Ru$_{2}$CuAl$_{3}$ (Cmmm, no. 65) by optB88-vdW → formation energy -0.60 eV per atom
Hf$_{2}$ZrGeO$_{8}$ (I$\bar{4}$, no. 82) by r2SCAN → lowest ω$_{opt}$(Γ) (< 0 if imaginary) 108.7 cm^-1
GaAl$_{4}$P$_{4}$Sb (R3m, no. 160) by r2SCAN (remark: doubtful: two programs disagree under PBEsol) → isotropic average of the lattice thermal conductivity tensor at 300 K 30.66 W/mK, lattice thermal conductivity perpendicular to the c axis at 300 K 38.98 W/mK, lattice contribution to the c-axis thermal conductivity at 300 K 14.01 W/mK, average lattice thermal conductivity of the isotopically pure crystal at 300 K 31.24 W/mK
cubic Pt$_{3}$Al, -2.4% (001) biaxial strain by MEAM (force field) → lowest ω$_{opt}$(Γ) (< 0 if imaginary) 122.7 cm^-1
Ti7Ge (Pm-3) by BEEF-vdW → formation energy -0.14 eV per atom
Mo$_{2}$Si (I4/mcm, no. 140) by optPBE-vdW → computed band gap 0.00 eV
SrHg2As2 (R-3m) by PBEsol → mass density 7.778 g/cm^3, mean nearest-neighbour distance 2.742 Å, a-axis lattice constant 4.452 Å, c 23.83 Å, mean distance between the mercury site and the 3 closest atoms 2.625 Å
CaZnGe (P6$_{3}$/mmc, no. 194), fixed CaZnSi cell by LDA (VWN) → near-Fermi-level density of states (DOS, window half-width ≈ 0.2 eV) 0.251 states/eV per atom
NbRhSn (F$\bar{4}$3m, no. 216), uniaxial strain ∥ [111]: -0.75% by PBEsol → mean atomic volume 19.1 A^3/atom [measured: unstrained NbRhSn (F-43m): volume = 19.21 Å³/atom (diffraction)]
MgAgO$_{2}$ (Cmmm, no. 65) by PBEsol → mean atomic volume 11.0 A^3/atom
CaZrGa (P4/nmm, no. 129) by HSE06 → near-Fermi-level density of states (DOS, window half-width ≈ 0.2 eV) 0.452 states/eV per atom, G$_{VRH}$ 20.23 GPa, aggregate Young's modulus Y (VRH) 53.31 GPa, elastic stiffness coefficient c$_{11}$ 85.39 GPa, elastic stiffness coefficient c$_{12}$ 11.89 GPa, elastic stiffness coefficient c$_{13}$ 45.23 GPa
Na$_{2}$PbBr$_{4}$ (Cmmm, no. 65) by rev-vdW-DF2 → mean atomic volume 31.7 A^3/atom
GaAlB$_{2}$P$_{4}$ (Pm, no. 6), -2.4% (100) biaxial strain by HSE06 → mean atomic volume 15.3 A^3/atom
ZnCu$_{4}$S$_{4}$Te (I$\bar{4}$, no. 82) by mBEEF → near-Fermi-level density of states (DOS, window half-width ≈ 0.2 eV) 0.668 states/eV per atom
Rb$_{4}$HClBr$_{2}$ (P2/m, no. 10), uniaxial strain ∥ [001]: -3% by r2SCAN+D4 → mean atomic volume 36.3 A^3/atom
Zr$_{4}$NiGe (I422, no. 97) by vdW-DF3-opt2 → near-Fermi-level density of states (DOS, window half-width ≈ 0.2 eV) 1.143 states/eV per atom